Simulation summary

Q: What does DFT-PBEsol give for L10 PtZn [P4/mmm] (-1.2% biaxial strain in the (001) plane)?
A: The calculated band gap is 0.00 eV.

Task: estimate the DFT-PBEsol result for D019 Ti3Sn [P63/mmc] (+1.5% shear strain between [11-20] and [0001]).
Answer: calculated band gap 0.00 eV

Q: What does HSEsol give for a sheet of NaF2?
A: The calculated band gap is 0.00 eV.

Q: What does HSE06@PBE give for La2PbS4 [I-42d]?
A: The calculated band gap is 3.34 eV.

Q: What does DFT-PBE give for Pb2HfTiO6 [P4mm] (started as Cm)?
A: The calculated band gap is 2.47 eV.

Q: What does BLYP give for CaMgOS [P2_1/m] (Pm-ordered, unlike-pair fraction 50%)?
A: The calculated band gap is 2.14 eV.

Q: What does DFT-PBE give for ErS [Fm-3m] (remark: not the ground state)?
A: The calculated band gap is 0.00 eV.

Task: estimate the DFT-PBEsol result for Ag6CSe [P-6m2].
Answer: calculated band gap 0.00 eV

Q: What does PBE+D3(BJ) give for ordered Hf0.5Ti0.5S2 [P-3m1] (biaxial ε_∥ = +1%, (0001) plane) (remark: doubtful: the gap is so narrow that the bands may be crossed or inverted)?
A: The calculated band gap is 0.14 eV.

Experimentally, PbCl2 (Pnma) has a band gap of 4.86 eV (probably a direct gap, at an unstated temperature, from optical spectra, on microcrystals embedded in NaCl).
Q: What does DFT (LDA) give for cotunnite (PbCl2) [Pnma] (+1.5% biaxial strain in the (010) plane)?
A: The calculated band gap is 3.64 eV.

In experiments on unstrained La2O3 (P-3m1), the band gap is 6.0 eV (indirect, approximate).
Task: estimate the GW (G0W0@PBE) result for hexagonal La2O3 [P-3m1] (ε_[1-100] = +1.5%, uniaxial).
Answer: calculated band gap 5.29 eV

Q: What does HSE06@PBE give for the zinc gallium aluminum oxide ZnGaAlO4 [Imma] (biaxial ε_∥ = +1%, (001) plane)?
A: The calculated band gap is 4.96 eV.

Task: estimate the PBE0@PBE result for Li2PdO2 [Immm] (-0.75% uniaxial strain along [010]).
Answer: calculated band gap 3.87 eV

Q: What does DFT-r2SCAN give for the Ti-Ni-Al compound TiNiAl2 [Pmc2_1] (biaxial ε_∥ = +1%, (100) plane)?
A: The calculated band gap is 0.00 eV.

Task: estimate the DFT-PBEsol result for the lead magnesium iron hydride PbMgFeH6 [F-43m].
Answer: calculated band gap 0.57 eV

Experimentally, Al0.25Ga0.75N (alloy) has an optical gap of 4.2 eV (film, nanostructure, 10 K, approximate absorption edge, waveguide layer in GaN quantum dot heterostructure, photoluminescence excitation).
Task: estimate the HSE06@PBE result for Ga3AlN4 [P3m1] (-2.4% biaxial strain in the (10-10) plane).
Answer: calculated band gap 3.85 eV

As measured, unstrained ZrNi (CrB type, Cmcm) has a band gap of 0 eV (a metal, no gap).
Task: estimate the DFT (LDA) result for B33 ZrNi (biaxial ε_∥ = -2.4%, (001) plane).
Answer: calculated band gap 0.00 eV

In experiments on unstrained Cs2AgBiBr6 (elpasolite (double perovskite), Fm-3m), the band gap is 2.19 eV (powder, indirect).
Task: estimate the DFT-PBEsol result for Cs2AgBiBr6 [Fm-3m] (-2.4% biaxial strain in the (001) plane).
Answer: calculated band gap 0.92 eV

Q: What does DFT-PBE give for Ga2SeS [Pmn21]?
A: The calculated band gap is 1.27 eV.

Task: estimate the HSEsol result for AlBN2 [P-6m2].
Answer: calculated band gap 3.61 eV

Q: What does HSE06@PBE give for KYHg2Cl8 [Cm]?
A: The calculated band gap is 3.30 eV.

Experiment gives MgZn2O3 (alloy, P63mc) a band gap of 3.99 eV (film, optical transmission).
Q: What does PBE0@PBE give for MgZn2O3 [P3m1] (+2.25% biaxial strain in the (0001) plane)?
A: The calculated band gap is 3.60 eV.

Task: estimate the DFT (LDA) result for Sn2SSe [Amm2].
Answer: calculated band gap 0.00 eV

Task: estimate the GLLB-SC result for ordered Hf0.25Zr0.25Ti0.5O2 [C2/m] (ε_[001] = -0.75%, uniaxial).
Answer: calculated band gap 4.18 eV